DFT results

Calculations on AlIn₂N₂As in I-4m2 with PBEsol yield a volume of 16.8 Å³/atom.
Calculations on Ta₂NbCN₂ in P-6m2 with r2SCAN yield a volume of 11.0 Å³/atom.
With PET-OMAD-S (machine-learned potential), we obtain for HgS in P3121 a volume of 20.4 Å³/atom. When it is measured, the volume is 23.55 Å³/atom (diffraction).
Calculations on NaAs₃ in R-3m with LDA yield a volume of 31.7 Å³/atom.
Calculations on RhTe in P6₃/mmc with PBE yield a volume of 21.1 Å³/atom. Measurements on RhTe (P63/mmc) find a volume of 19.51 Å³/atom (diffraction).
Calculations on hexagonal Na₃Sb (biaxially strained by +2% in the (0001) plane) with rSCAN yield a volume of 30.5 Å³/atom. When unstrained Na3Sb (P63/mmc) is measured, the volume is 29.48 Å³/atom (diffraction).
Calculations on Ge3Si in P-4m2 with PBEsol yield a volume of 22.0 Å³/atom.
With rSCAN, we obtain for Mg3Sb2 in P-3m1 (+2% uniaxial strain along [11-20]) a volume of 26.4 Å³/atom. When unstrained Mg3Sb2 (P-3m1) is measured, the volume is 26.18 Å³/atom (diffraction).
Calculations on zincblende ZnTe (+2% [111] uniaxial strain) with vdW-DF-C09 yield a volume of 29.3 Å³/atom. Experiment gives unstrained ZnTe (F-43m) a volume of 28.08 Å³/atom (diffraction).
With LDA, we obtain for chalcopyrite GaLiTe₂ in I-42d a volume of 28.3 Å³/atom.
With PET-OMAD-S (machine-learned potential), we obtain for cubic perovskite CsCaF3 in Pm-3m a volume of 18.1 Å³/atom.
With r2SCAN, we obtain for BAlSb₂ in P-4m2 a volume of 23.7 Å³/atom.